Simulation summary

compound & space group & system & functional & remark & result & experiment \\
\hline
orthorhombic Ti$_3$Ba$_4$O$_{10}$ & Cmce & uniaxially strained by -1.2% along [010] & MACE-MPA-0 (machine-learned potential) & - & volume 14.2 Å³/atom & - \\
CoSe & P63/mmc & at 4 GPa & PET-OMat-S (machine-learned potential) & without LO-TO splitting & highest zone-center phonon frequency 241 cm-1 & - \\
trigonal TiS$_2$ & P-3m1 & - & PBE+D3(BJ) & - & lowest optical phonon at the zone centre (negative if imaginary) 169.4 cm⁻¹ & - \\
wurtzite AlAs & P6$_3$mc & - & PBEsol & without LO-TO splitting & highest zone-center phonon frequency 357 cm-1 & AlAs (zinc blende, F-43m): highest zone-centre phonon = 363 cm⁻¹ (Raman) \\